Calculated properties

crystal, space group, system, method, result, lab value
BAs, -, freestanding sheet, GGA-PBE, average in-plane Young's modulus of the sheet 116.0 N/m, -
InCuO, Cmme, at 10 GPa, GGA-PBEsol, distance from In to its farthest first-shell neighbor 2.266 angstrom; volumetric strain -18.57 %, -
Cu2GaAlO4, P-3m1, -, SevenNet-l3i5 (machine-learned potential), lowest Γ-point phonon frequency excluding acoustic modes (imaginary reported as negative) 61.01 cm^-1, -
PbFBr, P4/nmm, -, PET-OMAD-S (machine-learned potential), volume 21.7 A^3/atom, volume = 22.10 Å³/atom (diffraction)
Li7Ge2, "Cmmm, No. 65", -, PET-OMAD-S (machine-learned potential), formation enthalpy -0.34 eV atom⁻¹, -
TlCu2TaS4, "Ama2, No. 40", biaxially strained by -1.2% in the (001) plane, GGA-PBEsol, volume 21.9 A^3/atom, unstrained TlCu2TaS4 (Ama2): volume = 23.07 Å³/atom (diffraction)
Cd3BeS2Se2, Cmm2, -, r²SCAN, lowest Γ-point phonon frequency excluding acoustic modes (imaginary reported as negative) 49.87 cm^-1; average electronic part of the relative permittivity 5.888; direction-averaged n(0) 2.426, -
cubic K2TeCl6, "Fm-3m, No. 225", at p = 2 GPa, r²SCAN, volume 26.6 A^3/atom, K2TeCl6 (Fm-3m) at ambient pressure: volume = 28.96 Å³/atom (diffraction)
ordered MgBeTe0.5Se1.5, "R3m, No. 160", -, GGA-PBEsol, ρ_calc 3.935 g/cc; average distance from each atom to its closest neighbor 2.373 angstrom; lattice constant a 3.956 angstrom; unit-cell edge length c 40.28 angstrom; Be-site bond length averaged over the 4 nearest neighbours 2.355 angstrom, -
Al3P2As, "P3m1, No. 156", uniaxial strain ε = +0.5% along [0001], HSE06@PBE, "calculated direct gap Eg,dir 3.243 eV", -
Li2NbBiO6, "R3, No. 146", biaxially strained by -1.5% in the (0001) plane, HSE06@PBE, "calculated direct gap Eg,dir 3.066 eV", -
Ti3Al5, "Pmmm, No. 47", biaxially strained by +1% in the (010) plane, PET-MAD-S 1.6 (machine-learned potential), volume 16.0 A^3/atom, -